Relaxed structures from a DFT study of K on Nb's site in LiNbO3 (R3c)

They can include metastable forms and reference structures, such as a clean host or a free molecule. Learned potentials proposed many of the starting structures, and made any amorphous part.

A periodic cell (KLi38Nb37O114, charge +4), relaxed in r2SCAN with forces of up to 0.15 eV/Å left:
190
Lattice="7.7065 10.3818 4.6279 12.8441 -1.4831 -4.6279 -5.1376 11.8649 -4.6279" pbc="T T T"
Li 7.654 10.291 -9.028
O 8.432 8.881 -7.7
O 6.068 10.512 -7.711
O 8.753 12.007 -7.418
Li 5.23 8.861 -7.215
Li 10.277 8.825 -7.137
Nb 10.423 15.004 -6.392
Nb 10.27 5.937 -6.249
Nb 2.602 10.369 -6.204
O 9.418 12.027 -6.139
K 7.609 10.269 -5.715
O 6.026 8.349 -5.483
O 6.755 12.722 -5.469
O 9.333 13.332 -5.494
O 6.737 14.217 -5.472
O 6.859 5.72 -5.414
O 4.792 7.529 -5.413
O 9.556 7.555 -5.394
O 11.689 9.08 -5.36
O 12.159 11.916 -5.374
O 4.067 13.447 -5.373
O 11.962 14.664 -5.358
O 11.838 17.909 -5.38
O 12.195 3.008 -5.345
O 9.311 4.554 -5.333
O 11.926 5.769 -5.321
O 1.569 9.001 -5.347
O -0.917 10.191 -5.347
O 4.227 10.242 -5.251
O 1.87 11.909 -5.35
O 9.593 16.314 -5.334
Li 10.306 2.881 -4.772
Li 12.917 16.366 -4.756
Li 0.042 11.797 -4.682
Li 7.658 7.329 -4.614
Li 2.481 7.401 -4.56
Li 12.912 7.371 -4.635
Li 5.01 11.943 -4.58
Li 7.802 16.425 -4.505
Li 10.455 11.878 -4.41
Nb 7.663 4.499 -4.038
Nb 12.855 13.239 -4.004
Nb -2.343 13.408 -4.042
Nb 10.244 -0.068 -3.926
Nb 12.832 4.453 -3.909
Nb 10.352 8.7 -3.858
Nb 0.003 8.86 -3.937
Nb 2.546 13.331 -3.912
Nb 10.312 17.803 -3.895
Nb 15.473 17.797 -3.922
Nb 5.07 8.981 -3.758
Nb 7.687 13.337 -3.743
O 10.852 1.606 -3.17
O 8.537 8.734 -3.188
O 8.701 11.872 -3.159
O 13.714 17.515 -3.169
O 5.788 1.529 -3.069
O 8.556 3.033 -3.062
O 3.56 3.094 -3.077
O 6.005 4.288 -3.087
O 3.245 6.018 -3.086
O 8.361 5.984 -3.083
O 3.359 8.726 -3.054
O 13.69 8.673 -3.062
O 10.883 10.385 -3.124
O 16.059 10.418 -3.077
O 5.927 10.531 -3.115
O 13.822 11.936 -3.073
O 11.178 13.131 -3.073
O 16.316 13.142 -3.054
O 13.632 14.802 -3.084
O -1.784 14.946 -3.1
O 3.252 14.868 -3.07
O 8.453 14.926 -3.123
O 0.993 16.43 -3.069
O 6.182 16.4 -3.076
O 3.485 17.56 -3.086
O 8.542 -0.225 -3.041
O 13.872 3.108 -3.05
O 11.197 4.232 -2.973
O 13.545 5.985 -3.029
O 11.245 7.396 -2.966
O 0.96 7.506 -3.034
O -1.676 8.683 -3.048
O 0.646 10.423 -3.026
O -1.613 11.971 -3.048
O 3.583 12 -3.031
O 0.853 13.143 -3.046
O 11.278 16.409 -3.011
O 16.432 16.386 -3.035
O 8.627 17.628 -3.045
O 11.002 19.302 -2.991
O 6.072 7.589 -2.946
O 6.051 13.247 -2.893
Li 12.69 1.631 -2.573
Li 5.096 5.968 -2.365
Li 15.517 14.765 -2.374
Li 7.591 1.367 -2.325
Li -0.004 5.887 -2.292
Li 15.445 6.003 -2.321
Li 12.83 10.333 -2.299
Li 2.525 10.385 -2.279
Li 0.066 14.835 -2.326
Li 10.286 14.812 -2.302
Li 5.119 14.881 -2.281
Li 7.694 19.284 -2.299
Li 10.267 5.836 -2.217
Li 7.741 10.364 -2.229
Nb 10.013 2.92 -1.804
Nb 12.935 16.107 -1.835
Nb 5.192 3.041 -1.688
Nb -0.008 11.829 -1.653
Nb -0.009 2.923 -1.591
Nb 2.553 7.387 -1.59
Nb 7.731 7.442 -1.638
Nb 12.909 7.385 -1.558
Nb 18.001 7.418 -1.608
Nb 10.287 11.827 -1.596
Nb 15.398 11.823 -1.61
Nb 2.598 16.295 -1.613
Nb 7.701 16.317 -1.598
Nb 5.109 20.8 -1.574
Nb 5.121 11.863 -1.543
O 4.184 1.591 -0.779
O 4.448 4.514 -0.759
O 9.653 4.456 -0.767
O 9.397 7.207 -0.766
O 17.273 8.951 -0.756
O 11.943 11.65 -0.757
O 17.077 11.655 -0.806
O 9.591 13.386 -0.777
O 14.713 13.391 -0.764
O 1.573 14.914 -0.771
O 11.87 14.979 -0.768
O 9.401 16.129 -0.759
O 1.913 17.832 -0.804
O 4.14 19.372 -0.767
O 1.683 2.753 -0.701
O 6.792 2.793 -0.734
O 1.565 6.036 -0.725
O 6.749 6.046 -0.748
O 11.902 6.023 -0.705
O 4.243 7.234 -0.747
O 14.572 7.229 -0.7
O 1.866 8.94 -0.74
O 12.153 8.925 -0.736
O 7.055 8.954 -0.732
O 4.134 10.462 -0.749
O 9.277 10.479 -0.742
O 14.397 10.474 -0.727
O 19.593 10.484 -0.682
O 1.628 11.646 -0.743
O 6.819 11.67 -0.717
O 4.443 13.375 -0.676
O 6.745 14.946 -0.714
O 4.275 16.102 -0.736
O 7.009 17.844 -0.734
O 1.663 20.577 -0.713
O 1.856 0.048 -0.617
Li 2.553 4.448 -0.09
Li 7.769 4.43 0.035
Li 5.132 8.896 0.03
Li 10.271 8.878 0.046
Li 15.41 8.915 0.03
Li 2.579 13.32 0.019
Li 12.822 13.298 -0.012
Li 5.127 17.785 -0.007
Li 7.714 13.333 0.053
Nb 5.256 5.947 0.63
Nb 10.314 5.93 0.71
Nb 2.547 10.344 0.711
Nb 12.842 10.331 0.722
Nb 7.708 10.377 0.736
Nb 5.15 14.827 0.73
Nb 10.258 14.841 0.69
O 3.495 5.82 1.565
O 5.842 7.47 1.566
O 10.947 7.458 1.593
O 3.566 9.009 1.567
O 8.698 9.011 1.597
O 13.824 8.992 1.605
O 6.022 10.199 1.58
O 11.148 10.191 1.597
O 8.41 11.919 1.585
O 6.149 13.456 1.603
O 8.619 14.639 1.585
O 5.826 16.357 1.636
Li 10.286 11.89 2.222
Li 7.748 7.372 2.337
Li 5.095 11.864 2.304

A periodic cell (KLi38Nb37O114, charge -3, atomic moments summing to 0.9 μB), relaxed in r2SCAN:
190
Lattice="7.7065 10.3818 4.6279 12.8441 -1.4831 -4.6279 -5.1376 11.8649 -4.6279" pbc="T T T"
Li 7.703 10.396 -8.985
O 5.995 10.479 -7.782
O 8.634 11.826 -7.791
O 8.452 8.882 -7.743
Li 7.691 13.322 -7.013
Li 5.237 8.919 -6.926
Li 10.189 8.984 -6.911
Nb 10.268 5.938 -6.229
Nb 2.584 10.38 -6.222
Nb 10.277 14.81 -6.231
K 7.661 10.5 -5.902
O 12.178 3.006 -5.36
O 9.274 4.565 -5.351
O 6.772 5.725 -5.35
O 11.946 5.727 -5.357
O 1.551 9.032 -5.357
O -0.905 10.198 -5.354
O 6.727 12.581 -5.404
O 4.109 13.5 -5.377
O 9.612 16.356 -5.351
O 11.861 17.932 -5.356
O 4.248 7.368 -5.288
O 9.608 7.442 -5.312
O 6.444 8.592 -5.299
O 12.061 8.893 -5.278
O 4.23 10.216 -5.325
O 9.887 10.165 -5.292
O 1.884 11.923 -5.343
O 12.203 11.899 -5.347
O 9.3 13.47 -5.319
O 11.962 14.635 -5.35
O 6.804 14.759 -5.303
Li 10.294 2.959 -4.625
Li 12.869 7.332 -4.555
Li 7.725 7.365 -4.626
Li -0.006 11.854 -4.586
Li 5.046 11.912 -4.595
Li 10.34 11.89 -4.633
Li 12.836 16.318 -4.586
Li 7.743 16.363 -4.559
Li 2.495 7.444 -4.549
Nb 5.224 8.85 -3.951
Nb 10.248 -0.015 -3.932
Nb 12.886 4.449 -3.936
Nb 7.685 4.456 -3.934
Nb -0.016 8.9 -3.903
Nb 10.275 8.98 -3.946
Nb 12.853 13.344 -3.915
Nb -2.562 13.351 -3.902
Nb 2.549 13.358 -3.911
Nb 10.259 17.829 -3.934
Nb 15.417 17.812 -3.892
Nb 7.727 13.384 -3.835
O 10.925 1.601 -3.109
O 3.574 3.066 -3.053
O 11.192 4.279 -3.053
O 8.377 5.998 -3.055
O 8.581 8.73 -3.058
O 0.711 10.439 -3.056
O 5.872 10.476 -3.109
O 16.109 10.456 -3.065
O 8.678 11.926 -3.102
O 3.605 12.005 -3.063
O 11.155 13.136 -3.057
O 11.257 16.433 -3.066
O 8.554 -0.16 -3.043
O 5.851 1.538 -3.03
O 8.674 3.104 -3.036
O 13.858 3.07 -3.046
O 6.014 4.274 -3.044
O 3.238 5.926 -2.996
O 13.572 5.97 -3.04
O 0.953 7.522 -3.04
O 11.365 7.502 -3.035
O -1.693 8.737 -3.027
O 3.398 8.657 -3.039
O 13.802 8.737 -2.982
O -1.527 11.965 -3.038
O 13.835 11.962 -3.043
O 0.911 13.175 -3.025
O 16.291 13.191 -3.046
O -1.84 14.901 -3.036
O 3.268 14.893 -3.047
O 13.518 14.859 -3.03
O 8.429 14.966 -3.035
O 0.986 16.404 -3.03
O 6.121 16.444 -3.024
O 16.408 16.403 -3.038
O 3.456 17.606 -3.049
O 8.595 17.648 -3.031
O 13.697 17.582 -3.044
O 10.967 19.345 -3.034
O 6.059 7.499 -2.874
O 11.036 10.391 -2.876
O 6.086 13.253 -2.895
Li 7.709 1.485 -2.291
Li 0.019 5.916 -2.285
Li 5.114 5.902 -2.251
Li 10.281 5.95 -2.345
Li 15.425 5.959 -2.292
Li 2.599 10.368 -2.332
Li 7.709 10.364 -2.277
Li 12.889 10.364 -2.253
Li 0.002 14.8 -2.277
Li 10.301 14.832 -2.299
Li 15.388 14.847 -2.299
Li 5.129 14.859 -2.266
Li 7.695 19.291 -2.285
Nb 0.027 2.95 -1.597
Nb 5.139 2.959 -1.602
Nb 10.271 2.95 -1.646
Nb 7.696 7.414 -1.605
Nb 12.785 7.412 -1.629
Nb 17.982 7.433 -1.6
Nb 2.609 7.46 -1.631
Nb -0.02 11.8 -1.574
Nb 10.313 11.839 -1.596
Nb 5.155 11.852 -1.61
Nb 15.406 11.867 -1.615
Nb 2.562 16.308 -1.597
Nb 7.705 16.33 -1.586
Nb 12.79 16.37 -1.594
Nb 5.117 20.748 -1.59
O 4.176 1.585 -0.754
O 1.731 2.802 -0.778
O 9.598 4.507 -0.756
O 17.25 8.986 -0.785
O 4.179 10.472 -0.752
O 1.726 11.679 -0.758
O 17.082 11.717 -0.78
O 9.566 13.393 -0.76
O 11.821 14.922 -0.764
O 4.131 19.357 -0.759
O 1.902 0.045 -0.718
O 6.817 2.801 -0.718
O 4.468 4.509 -0.723
O 6.754 6.039 -0.678
O 11.87 6.032 -0.701
O 1.561 6.059 -0.747
O 4.244 7.215 -0.695
O 9.398 7.235 -0.741
O 14.526 7.207 -0.738
O 1.887 8.946 -0.695
O 7.036 8.958 -0.709
O 12.179 8.954 -0.692
O 9.282 10.5 -0.716
O 14.408 10.507 -0.726
O 19.557 10.51 -0.74
O 6.831 11.67 -0.719
O 11.95 11.725 -0.668
O 4.454 13.374 -0.701
O 14.715 13.4 -0.725
O 1.59 14.931 -0.715
O 6.716 14.966 -0.713
O 4.252 16.119 -0.732
O 9.366 16.152 -0.697
O 1.864 17.829 -0.749
O 7 17.871 -0.72
O 1.666 20.577 -0.723
Li 7.726 4.441 0.021
Li 2.576 4.466 -0.008
Li 5.14 8.885 0.028
Li 10.282 8.893 0.02
Li 15.385 8.89 -0.01
Li 2.571 13.325 0.002
Li 7.708 13.351 0.024
Li 12.841 13.371 0.016
Li 5.114 17.782 0.025
Nb 5.15 5.925 0.731
Nb 10.269 5.926 0.697
Nb 2.573 10.389 0.697
Nb 7.715 10.379 0.721
Nb 12.85 10.377 0.738
Nb 5.135 14.822 0.721
Nb 10.282 14.811 0.694
O 3.476 5.763 1.603
O 5.835 7.473 1.593
O 10.952 7.47 1.576
O 3.59 9.019 1.561
O 8.7 9.004 1.59
O 13.826 9.007 1.596
O 6.038 10.214 1.591
O 11.167 10.202 1.597
O 8.415 11.91 1.591
O 6.138 13.459 1.58
O 8.592 14.627 1.56
O 5.831 16.358 1.59
Li 5.134 11.879 2.329
Li 7.706 7.397 2.354
Li 10.293 11.863 2.35

A periodic cell (KLi38Nb37O114, charge -1, atomic moments summing to 0.8 μB), relaxed in r2SCAN:
190
Lattice="7.7065 10.3818 4.6279 12.8441 -1.4831 -4.6279 -5.1376 11.8649 -4.6279" pbc="T T T"
Li 7.695 10.36 -8.953
O 8.464 8.843 -7.771
O 6.01 10.468 -7.747
O 8.637 11.747 -7.692
Li 5.165 8.845 -7.202
Li 10.223 8.954 -6.99
Li 7.664 13.203 -6.888
Nb 10.26 5.963 -6.204
Nb 2.593 10.399 -6.207
Nb 10.271 14.83 -6.214
K 7.606 10.128 -5.812
O 5.994 8.324 -5.465
O 6.848 5.707 -5.402
O 4.741 7.532 -5.419
O -0.905 10.211 -5.356
O 9.955 10.181 -5.4
O 12.171 11.934 -5.383
O 12.172 3.033 -5.339
O 9.289 4.569 -5.339
O 11.944 5.759 -5.341
O 9.549 7.473 -5.316
O 1.598 9.039 -5.33
O 11.878 9.02 -5.307
O 1.884 11.944 -5.337
O 6.842 12.304 -5.28
O 4.137 13.518 -5.34
O 9.303 13.512 -5.29
O 11.96 14.679 -5.336
O 6.81 14.86 -5.27
O 9.621 16.407 -5.343
O 11.85 17.958 -5.346
O 4.226 10.248 -5.249
Li 12.872 16.37 -4.757
Li 10.283 2.967 -4.582
Li 7.657 7.28 -4.575
Li -0.027 11.883 -4.642
Li 5.095 11.947 -4.615
Li 10.285 11.928 -4.598
Li 7.757 16.365 -4.558
Li 2.438 7.427 -4.488
Li 12.832 7.383 -4.548
Nb 12.826 13.238 -4.005
Nb 7.625 13.295 -3.951
Nb 15.469 17.77 -3.954
Nb 10.28 -0.001 -3.874
Nb 7.71 4.434 -3.904
Nb 12.834 4.444 -3.887
Nb -0.041 8.86 -3.947
Nb -2.613 13.371 -3.895
Nb 2.577 13.366 -3.923
Nb 10.27 17.814 -3.903
Nb 10.284 8.897 -3.84
Nb 5.059 8.999 -3.75
O 8.51 8.808 -3.157
O 13.718 17.522 -3.158
O 3.571 3.128 -3.056
O 6.019 4.306 -3.053
O 3.246 6.047 -3.06
O 8.339 6.044 -3.065
O -1.519 11.993 -3.091
O 8.72 11.968 -3.064
O 13.833 11.96 -3.056
O 13.615 14.802 -3.075
O 3.275 14.909 -3.054
O 0.978 16.433 -3.058
O 3.445 17.625 -3.076
O 8.569 -0.154 -3.017
O 5.834 1.566 -3.036
O 10.95 1.595 -3.016
O 8.683 3.106 -3.02
O 13.816 3.091 -3
O 11.143 4.302 -3.042
O 13.543 5.985 -3.025
O 0.965 7.533 -3.022
O 11.3 7.501 -3.038
O -1.689 8.736 -3.022
O 13.746 8.727 -3.028
O 3.353 8.752 -3.022
O 0.674 10.435 -3.041
O 5.906 10.502 -3.043
O 16.085 10.454 -3.043
O 3.58 12.008 -3.031
O 0.908 13.196 -3.031
O 11.184 13.163 -3.047
O 16.3 13.179 -3.018
O -1.877 14.932 -3.029
O 8.365 14.991 -3.024
O 16.434 16.382 -3.048
O 6.091 16.499 -2.986
O 11.254 16.453 -2.997
O 8.596 17.677 -3.037
O 10.962 19.361 -3.021
O 6.042 7.595 -2.931
O 10.988 10.389 -2.907
O 6.019 13.259 -2.882
Li -0.008 14.851 -2.35
Li 7.719 1.502 -2.286
Li -0.014 5.929 -2.272
Li 5.107 5.943 -2.3
Li 10.247 5.938 -2.294
Li 15.426 5.946 -2.276
Li 2.533 10.424 -2.271
Li 10.23 14.828 -2.333
Li 15.509 14.8 -2.29
Li 5.134 14.891 -2.257
Li 7.685 19.288 -2.289
Li 7.73 10.433 -2.224
Li 12.864 10.368 -2.247
Nb 12.971 16.112 -1.804
Nb -0.001 11.827 -1.682
Nb 0.004 2.963 -1.576
Nb 5.142 2.987 -1.596
Nb 10.331 2.991 -1.571
Nb 2.53 7.409 -1.558
Nb 7.687 7.437 -1.595
Nb 12.857 7.426 -1.586
Nb 17.988 7.458 -1.593
Nb 5.133 11.943 -1.561
Nb 10.272 11.884 -1.586
Nb 15.419 11.869 -1.586
Nb 2.581 16.305 -1.624
Nb 7.736 16.262 -1.635
Nb 5.124 20.777 -1.604
O 4.166 1.631 -0.761
O 9.577 4.567 -0.762
O 9.386 7.305 -0.772
O 17.271 8.998 -0.751
O 1.664 11.681 -0.757
O 1.585 14.935 -0.751
O 1.873 17.842 -0.81
O 4.15 19.352 -0.793
O 1.895 0.063 -0.718
O 1.706 2.812 -0.74
O 6.818 2.821 -0.716
O 4.456 4.552 -0.739
O 1.572 6.03 -0.701
O 6.734 6.088 -0.705
O 11.862 6.075 -0.708
O 4.224 7.262 -0.72
O 14.533 7.262 -0.711
O 1.849 8.954 -0.705
O 7.03 9 -0.722
O 12.176 8.969 -0.71
O 4.142 10.508 -0.747
O 9.268 10.536 -0.703
O 14.409 10.508 -0.716
O 19.562 10.532 -0.693
O 6.808 11.717 -0.691
O 11.939 11.725 -0.693
O 17.081 11.714 -0.736
O 4.411 13.415 -0.654
O 14.711 13.404 -0.711
O 9.596 13.453 -0.739
O 6.708 14.979 -0.684
O 11.861 15.011 -0.74
O 4.248 16.131 -0.72
O 9.396 16.186 -0.705
O 7.047 17.888 -0.731
O 1.666 20.591 -0.731
Li 2.591 4.441 0.04
Li 7.722 4.473 0.002
Li 5.134 8.916 0.036
Li 10.284 8.923 0.034
Li 15.416 8.926 0.033
Li 2.561 13.346 0.036
Li 7.707 13.372 0.04
Li 5.162 17.783 -0.013
Li 12.841 13.367 0.056
Nb 5.126 5.946 0.723
Nb 10.27 5.95 0.697
Nb 2.572 10.392 0.704
Nb 7.698 10.406 0.738
Nb 12.849 10.398 0.734
Nb 10.266 14.866 0.713
Nb 5.145 14.86 0.752
O 3.458 5.784 1.6
O 5.813 7.499 1.578
O 10.943 7.511 1.554
O 3.56 9.033 1.575
O 8.681 9.033 1.595
O 13.821 9.04 1.625
O 6.014 10.241 1.593
O 11.159 10.222 1.591
O 8.4 11.948 1.601
O 6.134 13.485 1.612
O 8.605 14.676 1.595
O 5.837 16.384 1.613
Li 7.694 7.406 2.312
Li 10.296 11.895 2.349
Li 5.121 11.89 2.36

A periodic cell (KLi38Nb37O114, charge +1, atomic moments summing to 0.8 μB), relaxed in r2SCAN:
190
Lattice="7.7065 10.3818 4.6279 12.8441 -1.4831 -4.6279 -5.1376 11.8649 -4.6279" pbc="T T T"
Li 7.712 10.351 -8.926
O 8.46 8.839 -7.735
O 6.036 10.469 -7.698
O 8.667 11.729 -7.676
Li 5.187 8.843 -7.162
Li 10.277 8.96 -7.178
Li 7.697 13.23 -6.961
Nb 10.256 5.945 -6.182
Nb 2.591 10.375 -6.192
Nb 10.269 14.801 -6.196
K 7.748 10.208 -5.771
O 10.251 9.973 -5.465
O 6.856 5.678 -5.384
O 4.815 7.556 -5.421
O 6.077 8.348 -5.448
O 11.568 9.281 -5.425
O 12.161 11.961 -5.4
O 6.793 12.393 -5.378
O 4.136 13.455 -5.365
O 12.17 3.009 -5.337
O 9.299 4.539 -5.322
O 11.948 5.751 -5.324
O 1.573 9.018 -5.313
O -0.913 10.175 -5.345
O 1.863 11.915 -5.318
O 9.312 13.448 -5.293
O 6.801 14.662 -5.293
O 11.963 14.669 -5.326
O 9.602 16.366 -5.321
O 11.841 17.933 -5.335
O 9.543 7.433 -5.249
O 4.223 10.22 -5.242
Li -0.067 11.873 -4.769
Li 12.878 16.352 -4.735
Li 10.284 2.911 -4.632
Li 7.639 7.253 -4.555
Li 5.093 11.89 -4.585
Li 10.347 11.872 -4.594
Li 7.737 16.325 -4.551
Li 12.905 7.269 -4.477
Li 2.415 7.41 -4.484
Nb 12.831 13.239 -3.986
Nb 2.666 13.375 -3.992
Nb 10.277 -0.052 -3.878
Nb 7.705 4.412 -3.907
Nb 12.85 4.408 -3.895
Nb -0.029 8.877 -3.908
Nb -2.605 13.387 -3.922
Nb 10.278 17.786 -3.885
Nb 15.471 17.764 -3.928
Nb 7.72 13.361 -3.829
Nb 10.229 8.797 -3.75
Nb 5.069 8.962 -3.74
O -1.478 12.003 -3.165
O 10.942 1.574 -3.069
O 3.575 3.111 -3.07
O 6.016 4.28 -3.059
O 3.235 6.023 -3.064
O 13.702 8.676 -3.062
O 8.462 8.768 -3.106
O 16.063 10.421 -3.053
O 5.904 10.499 -3.069
O 8.693 11.888 -3.127
O 13.82 11.936 -3.056
O 11.175 13.111 -3.05
O 0.918 13.281 -3.056
O 13.621 14.791 -3.062
O 3.294 14.889 -3.063
O 13.721 17.505 -3.144
O 3.468 17.59 -3.069
O 8.567 -0.198 -3.005
O 5.822 1.531 -3.044
O 8.678 3.061 -3.013
O 13.814 3.06 -2.993
O 11.157 4.267 -3.02
O 8.33 6.002 -3.038
O 13.549 5.951 -3.021
O 11.299 7.436 -3.04
O 0.949 7.51 -3.018
O -1.684 8.727 -2.996
O 3.352 8.719 -3.03
O 0.669 10.417 -2.979
O 3.581 12.007 -3.032
O 16.306 13.143 -3.024
O -1.874 14.929 -3.031
O 8.418 14.943 -3.028
O 0.996 16.434 -3.045
O 6.14 16.435 -3.033
O 11.266 16.435 -2.979
O 16.442 16.374 -3.026
O 8.593 17.647 -3.02
O 10.962 19.324 -2.998
O 6.034 7.558 -2.909
O 10.953 10.337 -2.917
O 6.066 13.227 -2.895
Li 7.686 1.453 -2.337
Li -0.028 5.905 -2.266
Li 5.093 5.908 -2.296
Li 10.246 5.887 -2.273
Li 15.432 5.911 -2.263
Li 12.857 10.325 -2.27
Li 2.547 10.38 -2.256
Li 10.276 14.827 -2.281
Li 15.52 14.773 -2.285
Li -0.021 14.938 -2.334
Li 5.154 14.872 -2.253
Li 7.692 19.288 -2.278
Li 7.702 10.397 -2.188
Nb 0.112 12.03 -1.833
Nb 12.977 16.104 -1.789
Nb -0.008 2.932 -1.58
Nb 5.146 2.98 -1.608
Nb 10.301 2.96 -1.649
Nb 2.536 7.377 -1.567
Nb 7.668 7.396 -1.561
Nb 12.875 7.386 -1.564
Nb 17.997 7.425 -1.578
Nb 10.284 11.846 -1.576
Nb 15.412 11.837 -1.586
Nb 5.131 11.903 -1.55
Nb 2.584 16.29 -1.608
Nb 7.7 16.319 -1.588
Nb 5.111 20.759 -1.598
O 4.153 1.618 -0.799
O 1.704 2.794 -0.751
O 9.606 4.495 -0.757
O 9.389 7.25 -0.763
O 4.123 10.486 -0.751
O 9.582 13.412 -0.751
O 1.894 17.825 -0.793
O 4.145 19.34 -0.77
O 1.887 0.033 -0.706
O 6.829 2.802 -0.737
O 4.454 4.527 -0.732
O 1.568 6.005 -0.698
O 6.719 6.042 -0.686
O 11.865 6.023 -0.721
O 4.217 7.237 -0.707
O 14.541 7.243 -0.697
O 1.851 8.928 -0.713
O 12.163 8.927 -0.715
O 7.017 8.962 -0.702
O 17.275 8.97 -0.738
O 9.257 10.503 -0.711
O 14.396 10.473 -0.721
O 19.567 10.5 -0.685
O 1.611 11.649 -0.746
O 6.808 11.679 -0.692
O 11.932 11.688 -0.697
O 17.072 11.673 -0.748
O 4.424 13.391 -0.667
O 14.715 13.374 -0.708
O 1.593 14.915 -0.74
O 6.716 14.958 -0.698
O 11.854 14.998 -0.749
O 4.259 16.109 -0.717
O 9.382 16.157 -0.718
O 7.007 17.856 -0.698
O 1.663 20.573 -0.705
Li 2.592 4.423 0.034
Li 7.716 4.458 0.019
Li 10.277 8.895 0.047
Li 15.423 8.906 0.044
Li 5.129 17.769 0.028
Li 5.128 8.892 0.057
Li 2.573 13.328 0.063
Li 7.702 13.345 0.051
Li 12.834 13.338 0.051
Nb 5.112 5.926 0.736
Nb 10.284 5.925 0.705
Nb 2.556 10.349 0.714
Nb 12.854 10.353 0.736
Nb 10.256 14.839 0.709
Nb 7.697 10.375 0.75
Nb 5.147 14.843 0.752
O 3.45 5.757 1.613
O 5.805 7.476 1.593
O 10.95 7.464 1.574
O 3.546 9.013 1.593
O 8.687 8.999 1.594
O 13.823 9.008 1.631
O 6.012 10.208 1.601
O 11.16 10.184 1.591
O 8.399 11.919 1.603
O 6.138 13.459 1.609
O 8.602 14.647 1.593
O 5.829 16.363 1.628
Li 7.701 7.378 2.324
Li 10.301 11.874 2.327
Li 5.11 11.86 2.354
